Calculated properties

Ba3B2Se6 in R-3c was studied in HSE06, where its calculated band gap E$_g$ equals 3.39 eV.
Within r2SCAN, ScTi2Mn in P4/mmm is found to have a calculated band gap E$_g$ of 0.00 eV.
Within r2SCAN+U, Mn$_3$Fe$_3$Sc$_4$Cr$_2$O$_{18}$ in P31m is found to have a calculated band gap E$_g$ of 1.08 eV.
Hf$_2$Ti$_2$Pd in I4/mmm (NM calculation) was studied in r2SCAN, where its calculated band gap E$_g$ equals 0.00 eV.
Al$_2$RuVO$_6$ in R32 was studied in r2SCAN+U, where its calculated band gap E$_g$ equals 0.00 eV.
Within r2SCAN, Sc$_7$Ni$_3$P$_3$S$_5$ in Pmm2 is found to have a calculated band gap E$_g$ of 0.00 eV.
Within HSE06, tetragonal barium carbide in I4/mmm is found to have a calculated band gap E$_g$ of 2.87 eV.
Be$_2$IrO$_4$ in I$\bar{4}$2d was studied in HSE06, where its calculated band gap E$_g$ equals 2.28 eV.
Ta$_3$Ir$_3$Bi$_2$ in Amm2 was studied in r2SCAN+rVV10, where its calculated band gap E$_g$ equals 0.00 eV.
Sr$_2$AlS$_3$ in C2/m was studied in r2SCAN, where its calculated band gap E$_g$ equals 1.77 eV.
YTi$_3$N$_5$ in P$\bar{1}$ was studied in r2SCAN, where its calculated band gap E$_g$ equals 1.35 eV.
SrZnSn$_5$ in P1 was studied in r2SCAN, where its calculated band gap E$_g$ equals 0.29 eV.
Within HSE06, defect chalcopyrite zinc aluminum selenide is found to have a calculated band gap E$_g$ of 3.30 eV. As measured, ZnAl2Se4 (I-4) has a band gap of 3.52 eV (13 K, optical energy gap).
hexagonal-diamond germanium was studied in r2SCAN, where its calculated band gap E$_g$ equals 0.10 eV.
Within r2SCAN, Ag$_2$Zn$_2$SiO$_5$ in P1 is found to have a calculated band gap E$_g$ of 0.00 eV.
Within r2SCAN, TaCo3B2 in R-3m is found to have a calculated band gap E$_g$ of 0.00 eV.
fluorite-type lead dioxide was studied in r2SCAN+rVV10, where its calculated band gap E$_g$ equals 0.00 eV. In experiments on PbO2 (β, P42/mnm), the optical gap is 1.7 eV.
Ruddlesden-Popper bilayer calcium ruthenate was studied in r2SCAN, where its calculated band gap E$_g$ equals 0.00 eV.
Within HSE06, Mg3MoN4 in P1 is found to have a calculated band gap E$_g$ of 2.32 eV.
RbBa$_5$Nb$_2$Te$_{10}$ in I422 was studied in r2SCAN, where its calculated band gap E$_g$ equals 0.00 eV.
Within PBEsol, Mg2ScTi2VN6 in P3m1 is found to have a calculated band gap E$_g$ of 0.00 eV.
Within r2SCAN, Nb$_2$FeB$_2$ in P4/mbm is found to have a calculated band gap E$_g$ of 0.00 eV.
SrCoMoN$_3$ in Cc was studied in r2SCAN+rVV10, where its calculated band gap E$_g$ equals 0.18 eV.
Within HSE06, LiHg$_2$InS$_4$ in I$\bar{4}$2m is found to have a calculated band gap E$_g$ of 1.80 eV.
Within r2SCAN, PdB in Fm$\bar{3}$m is found to have a calculated band gap E$_g$ of 0.00 eV.
Within r2SCAN+rVV10, ZnNi$_3$S$_4$ in R3m is found to have a calculated band gap E$_g$ of 0.00 eV.
Ga$_7$B$_3$ in C2/m was studied in r2SCAN, where its calculated band gap E$_g$ equals 0.00 eV.
Within HSE06, silica in Fd$\bar{3}$m is found to have a calculated band gap E$_g$ of 7.17 eV. As measured, SiO2 (amorphous) has a band gap of 8.9 eV (approximate).
Within HSE06, K$_2$SrSi$_4$ in Ima2 is found to have a calculated band gap E$_g$ of 1.73 eV.
Within HSE06, MgIr$_2$Si$_4$O$_{12}$ in P$\bar{1}$ is found to have a calculated band gap E$_g$ of 3.71 eV.
ZnTe in F-43m was studied in HSE06+D3, where its calculated band gap E$_g$ equals 2.43 eV. In experiments on it, the band gap is 2.26 eV (cubic, 300 K).
Within r2SCAN, Sr$_2$Fe$_2$As$_3$P in Pm is found to have a calculated band gap E$_g$ of 0.00 eV.